crystal; space group; system; measured; functional; remark; electron affinity χ [eV]
B4 N3 P1; Cm; (010) surface, 6.8 Å thick film; -; LDA; -; 3.87
GaS; P63mc; sheet, 3 layers; -; HSE06@PBE; -; 3.64
Ca1 Si1 Sr1; Pnma; (001) surface, 9.1 Å thick film; -; LDA; -; 2.42
Hf1 O4 Ti1; P-42_1m; (001) surface, 6.2 Å thick film; -; PBE; -; 3.94
Pb2 S1 Se1; P4/mmm; (110) surface, 12.0 Å thick film; -; WC; -; 3.48
R-Nb2O5; -; (100) surface, 19.4 Å thick film; Nb2O5 (phase not stated): electron affinity 4.25 eV (from conduction band minimum versus vacuum); PBEsol; -; 4.46
Cl2 N2 Ti1 Zr1; Pmm2; sheet, 2L; -; PBE+D3(BJ); doubtful; 5.21
Se1 Sn1 Te1 Zn1; R3m; (11-20) surface, 8.1 Å thick film; -; PBEsol; -; 3.73
Ag3 Br4 Li1; C2/m; (010) surface, 10.2 Å thick film; -; PBE; -; 4.19
GeBi2Te4; R-3m; sheet, 1 layer; -; HSE06; -; 4.10
Ge1 O3 Ti1; -; substitutional aluminum on the germanium site in a sheet, 1 out of 6; -; LDA; doubtful; 4.58
SrPSe3; -; sheet; -; MS2; -; 3.28
La1 Lu1 O3; -; (11-20) film, ca. 8 Å thick, in the ordered crystal's own setting, outermost La sites occupied by Al; -; PBE; -; 2.96
As2 Ga3 N1; P3m1; (11-20) surface, 3.7 Å thick film; -; LDA; -; 3.69
Cr1 O6 Te1; Pm; sheet, 2L; -; HSE06; doubtful; 6.50
S1 Se1 Sn1; Imma; (110) surface, 5.4 Å thick film; -; HSE06@PBE; -; 4.63
O3 Zn1 Zr1; R3c; (11-20) surface, 10.6 Å thick film; -; PBEsol; -; 3.69
wurtzite CdTe; P63mc; (10-10) surface, 8.1 Å film; CdTe (F-43m): electron affinity 4.28 eV; PBE; -; 3.95
WMoSe4; Pmma; sheet, 1 layer; -; HSE06@PBE; -; 3.27
Mo1 S1 Se1; P-3m1; sheet, 2L; -; optB88-vdW; -; 4.78
Sb4Se3Te3; C2/m; (010) surface, 8.3 Å film; -; PBE; -; 4.08
alpha-MgCl2; -; sheet, 4L; -; HSE06@PBE; -; 1.93
diamond cubic Si; Fd-3m; (111) surface, 9.5 Å film, hydrogen-capped; -; PBE; -; 3.69
Ga2AlP2As; P3m1; (11-20) surface, 3.9 Å film; -; PBEsol; -; 3.81
BiSbSeTe2; -; neutral Te-on-Se antisite in a sheet, 35-atom cell; -; PBE; doubtful; 4.47
beta-NaFeO2-type ZnGeN2; -; (100) surface, 10.9 Å thick film; -; revPBE+D3(BJ); -; 4.26
Al2 As3 In1; I-4m2; (100) surface, 8.2 Å thick film; -; SCAN; -; 4.11
ferroelectric LiTaO3; R3c; (11-20) surface, 7.8 Å film; -; r²SCAN; -; 3.88
Cd1 Hg1 S1 Te1; P3m1; (11-20) surface, 8.7 Å thick film; -; PBE; -; 4.20
rutile-type SiO2; -; (001) surface, 8.1 Å thick film; SiO2 (amorphous): electron affinity 0.9 eV (298 K); r²SCAN; -; 3.89
F2 Pb1; P2_12_12_1; (001) surface, 12.1 Å thick film; -; PW91; -; 2.19
diamond-cubic Ge; Fd-3m; (111) surface, 16.4 Å film, hydrogen-capped; -; PBEsol; -; 4.08